{"formula": "B1 Cu1 Mg1 Rh2", "sg": "P4/mmm", "xc": "SevenNet-l3i5 (machine-learned potential)", "V/N [Å³/atom]": 13.4}
{"formula": "Cu1 Ru2 W1", "sg": "Fm-3m", "xc": "PBEsol", "V/N [Å³/atom]": 13.6}
{"formula": "Pt1 Si2 Ti2", "sg": "Immm", "xc": "PBEsol", "V/N [Å³/atom]": 14.7}
{"formula": "Ag2 Hg1 S2 Se2 Sn1", "sg": "C2", "xc": "rev-vdW-DF2", "V/N [Å³/atom]": 26.4}
{"formula": "S2 Sb1 Sc1 Te1", "sg": "Cm", "xc": "r2SCAN+D3(BJ)-ATM", "V/N [Å³/atom]": 26.1}
{"formula": "Ag1 Cs1 Mg1 Te2", "sg": "I-4m2", "xc": "mBEEF", "V/N [Å³/atom]": 34.7}
{"formula": "4H-stannic sulfide", "sg": "P6₃mc", "case": "external pressure of 3 GPa", "xc": "LDA", "V/N [Å³/atom]": 20.2}
{"formula": "Sc2GaN3", "sg": "Immm", "xc": "PBEsol", "V/N [Å³/atom]": 10.6}
{"formula": "In1 Ta1", "sg": "P2₁3", "xc": "PET-OMat-S (machine-learned potential)", "V/N [Å³/atom]": 20.3}
{"formula": "RbSbO2", "sg": "C2/c", "xc": "LDA", "V/N [Å³/atom]": 19.2}
{"formula": "ZrCu2Ni2Ga", "sg": "Imm2", "case": "+1% biaxial strain in the (001) plane", "xc": "PET-OMat-S (machine-learned potential)", "V/N [Å³/atom]": 13.6}
{"formula": "As1 Mg1 Na1 O4", "sg": "I-4", "xc": "r²SCAN", "V/N [Å³/atom]": 15.1}
{"formula": "Cl1 F6 K1", "sg": "R-3", "case": "[11-20] axis strained uniaxially by +1.5%", "xc": "LDA", "V/N [Å³/atom]": 12.7}
{"formula": "Al1 Fe1 Ni1 Ti1", "sg": "F-43m", "case": "+1.5% (001) biaxial strain", "xc": "PBEsol", "V/N [Å³/atom]": 12.2}
{"formula": "Fe5CoTe6", "sg": "R-3", "xc": "HSE06", "V/N [Å³/atom]": 21.4}
{"formula": "Al8 Rh1 Ti2", "sg": "P4/mmm", "xc": "r²SCAN", "V/N [Å³/atom]": 15.8}
{"formula": "Cr1 N1 Y2", "sg": "R-3m", "case": "+1.5% (0001) biaxial strain", "xc": "MS-B86bl", "V/N [Å³/atom]": 21.2}
{"formula": "Au1 Ca1 Sr3", "sg": "Pm-3m", "xc": "MACE-MPA-0 (machine-learned potential)", "V/N [Å³/atom]": 46.9}
{"formula": "Cu1 Nb1 Ni1 Ta1", "sg": "P4mm", "xc": "PET-OMat-S (machine-learned potential)", "V/N [Å³/atom]": 14.9}
{"formula": "Ga1 K1 S4 Sn1", "sg": "I-4", "case": "-0.75% (001) biaxial strain", "xc": "PBEsol", "V/N [Å³/atom]": 27.7}
{"formula": "Hg2 I6 Li1 Na1", "sg": "Cm", "xc": "PBEsol", "V/N [Å³/atom]": 36.7}
{"formula": "Mo1 Pd4", "sg": "I4/m", "case": "+2% (001) biaxial strain", "xc": "r²SCAN", "V/N [Å³/atom]": 15.0}
{"formula": "Cs2 K1 Rb1 Te2", "sg": "P-4m2", "xc": "PBEsol", "V/N [Å³/atom]": 52.3}
{"formula": "Cs2 H2 Pd1", "sg": "I4/mmm", "xc": "LDA", "V/N [Å³/atom]": 23.7}
{"formula": "alpha-Sr₂VO₄", "sg": "I4/mmm", "case": "+1% (001) biaxial strain", "xc": "PET-OMat-S (machine-learned potential)", "V/N [Å³/atom]": 14.0, "observed": "unstrained Sr2VO4 (I4/mmm): volume = 13.22 Å³/atom (diffraction)"}
{"formula": "Al2 Cd1 Ga2 O8 Zn1", "sg": "C2/m", "xc": "PBEsol", "V/N [Å³/atom]": 10.5}
{"formula": "Au3 Pt1", "sg": "C2/m", "case": "+2.4% (001) biaxial strain", "xc": "r²SCAN", "V/N [Å³/atom]": 17.1}
{"formula": "Bi1 Mg1 Na1", "sg": "R-3m", "xc": "PET-MAD-S 1.6 (machine-learned potential)", "V/N [Å³/atom]": 30.3}
{"formula": "As1 Be1 Cs2 P1 Rb2", "sg": "R3m", "case": "+1.5% (0001) biaxial strain", "xc": "r2SCAN+D3(BJ)-ATM", "V/N [Å³/atom]": 40.0}
{"formula": "H3 Li1 S2", "sg": "C2/m", "xc": "PBEsol+D3", "V/N [Å³/atom]": 15.3}
{"formula": "Au2 Hg1 S2 Se2 Si1", "sg": "C2", "xc": "r²SCAN", "V/N [Å³/atom]": 25.8}
{"formula": "Mg8 S1 Se1 Te6", "sg": "Pm", "case": "[010] axis strained uniaxially by -1%", "xc": "PBEsol", "V/N [Å³/atom]": 30.7}